Simulation summary

crystal	space group	system	functional	remark	result	experimental value
C18H12N4	P-1	(001) plane strained biaxially by -1.5%	PET-OMat-S+D3(BJ) (machine-learned potential)	-	V/N 10.4 Å3/atom	unstrained C18H12N4 (P-1): volume 11.19 Å³/atom (295 K, diffraction)
MoZr2Ca	P4/mmm	-	PET-OMat-S (machine-learned potential)	-	Hill-averaged shear modulus GH 20.03 GPa; E_Hill 53.68 GPa; C11 127.1 GPa; C12 32.64 GPa; C13 36.68 GPa; C33 62.40 GPa	-
monoclinic benzene (C6H6)	P21/c	at 1 GPa	rVV10	without LO-TO splitting	top zone-centre optical mode 3124 cm⁻¹	-
AgAuS4	P2/c	(001) plane strained biaxially by +3%	hybrid DFT (HSE06)	-	computed smallest direct gap 1.643 eV; energy relative to the unstrained structure 6.354 meV/atom; ⟨σ∥⟩ (tension positive) 1.585 GPa	-
Cr8TaZr3	R3m	-	SevenNet-0 (machine-learned potential)	-	C44 25.02 GPa; polycrystalline Poisson's ratio ν (Hill average) 0.440; polycrystalline longitudinal elastic wave velocity vl 5.307 km s⁻¹; polycrystalline shear wave velocity 1.740 km s⁻¹; elastic-constant Debye temperature TD 239.7 K	-
Ti2V3Se7Te3	P3m1	-	vdW-DF2	doubtful: it includes the strain energy of another functional's geometry	formation energy from the elements -0.65 eV per atom	-
In3B2Sb5	I-4m2	-	hybrid DFT (HSE06)	doubtful: it includes the strain energy of another functional's geometry	formation energy from the elements 0.24 eV per atom	-
Sr2SnPtO6	Fm-3m	-	optB88-vdW	-	reflectance at 589 nm 18.96 %; index of refraction n for 589 nm light 2.536; k at 589 nm 0.116; index of refraction n for 193 nm light 1.958; k at 193 nm 0.852	-